Calculated properties

MgYIr4 in F-43m, Pt substituting for Ir, 3.12% Pt by DFT (r2SCAN) => a-axis lattice constant 7.439 Å, mean dopant–neighbour distance over the 6 closest atoms 2.664 Å, ΔV/V (per-atom volumes) 0.140 %
TaZr3Se8 in R-3m, no. 166, two-dimensional structure, 1 ML by HSE06+D3(BJ) => work function 4.99 eV
NbK3SeTe3 in R3m, no. 160, neutral point defect V_Te, 32-atom supercell by DFT (r2SCAN) => mean radial displacement of the defect's first coordination shell (positive outward) 0.411 Å, greatest distance moved by any host atom 0.416 Å
(110)-oriented SrGeF6 surface in Fm-3m, no. 225, 11.9 Å thick film by DFT (r2SCAN) => EA 2.72 eV
(11-20)-oriented Al3GaP3As surface in P3m1, no. 156, 3.9 Å thick film by HISS => calculated min. direct gap 3.324 eV
Hf2Ge in I4/mcm, no. 140, point defect Fe_Ge, site fraction 1/8 by DFT (r2SCAN) => a-axis lattice constant 6.553 Å, unit-cell parameter c 5.330 Å, mean dopant–neighbour distance over the 10 closest atoms 2.722 Å, ΔV/V (per-atom volumes) -0.601 %
Zr4GeC2S in P-6m2, no. 187 by DFT (r2SCAN) => average DOS within approximately ±0.2 eV of the Fermi level 0.360 states/eV per atom
TaNbCrFe in P4mm, (110) surface, 4.3 Å film by DFT-PBEsol => magnetic moment 0.36 μB per atom
Al4Ga4AsSb7 in P1, no. 1, neutral point defect Ga_Al (site 4 of 4), 32-atom cell, chemical potentials of the pure elements by hybrid DFT (HSE06) (remark: doubtful: it includes the strain energy of another functional's geometry) => formation enthalpy 0.14 eV
Zn4AuCa2Si3 in P-4m2, no. 115, point defect Hf_Ca, site fraction 1/8 by DFT-PBEsol => average DOS within approximately ±0.4 eV of the Fermi level 0.254 states/eV per atom
W6NbTa5 in Immm, no. 71, neutral point defect V_W (next to 1 Nb and 7 Ta), 24-atom supercell by r2SCAN+SOC => average DOS within approximately ±0.4 eV of the Fermi level 0.851 states/eV per atom
SrCuSeF in P4/nmm by DFT-PBEsol => calculated width of the largest electronic gap close to EF 1.296 eV, calculated E_gap (HOMO-LUMO) 1.296 eV [experiment: SrCuSeF (P4/nmm): band gap 2.8 eV (film, UV-vis-NIR optical transmission)]
V3Mo4 in I4/mmm, (100) surface, 6.1 Å film by hybrid DFT (HSE06) => work function 3.94 eV
SnInAu2Ba, (100) slab, about 9 Å thick, with silver in place of the outermost gold by DFT (LDA) (remark: doubtful) => average DOS within approximately ±0.2 eV of the Fermi level 0.456 states/eV per atom
HgCd2MgTe4 in I-4, no. 82 by SCAN+rVV10 => hole eff. mass (directional harmonic avg.) 0.193 mₑ
Sn2GaY6 in P-62m, no. 189 by DFT (r2SCAN) => mean atomic volume 28.4 Å^3/atom
Zr2HfS3Se3 in R3, no. 146, two-dimensional structure, 2 ML by PET-OMAD-S+D3(BJ) (machine-learned potential) => cleaving energy 0.74 J/m^2
(110)-oriented ordered Mg0.8Zn0.2Ag surface in P4/mmm, no. 123, 4.6 Å thick film by hybrid DFT (HSE06) => average DOS within approximately ±0.2 eV of the Fermi level 0.411 states/eV per atom
(110)-oriented Cr3Si4 surface in I4/mmm, no. 139, 4.3 Å thick film by r2SCAN+rVV10 => average DOS within approximately ±0.2 eV of the Fermi level 0.433 states/eV per atom, spin polarisation in the vicinity of the Fermi level -12.75 %, max. atomic spin moment ms 1.805 μ_B
H4MnO2Cl2 in C2/m, no. 12, point defect S_Cl, site fraction 1/8 by DFT (r2SCAN) (remark: not the ground state) => a-axis lattice constant 7.352 Å, b lattice parameter 8.590 Å, unit-cell parameter c 3.659 Å, mean dopant–neighbour distance over the 2 closest atoms 2.196 Å, ΔV/V (per-atom volumes) -1.736 %
Ir2BaAs2 in I4/mmm, no. 139 by optB88-vdW (remark: doubtful: it includes the strain energy of another functional's geometry) => heat of formation -0.58 eV per atom
TiRuRhZn in P4mm, neutral Ti vacancy, 32-atom cell by DFT (r2SCAN) => mean radial displacement of the defect's first coordination shell (positive outward) -0.035 Å, greatest distance moved by any host atom 0.085 Å
SnV3 in P4/mmm, no. 123, point defect As_Sn, site fraction 1/8 by DFT (r2SCAN) => substitution energy E_sub -1.13 eV
NiMgSi in P4/nmm, no. 129 by hybrid DFT (HSE06) => average DOS within approximately ±0.2 eV of the Fermi level 0.391 states/eV per atom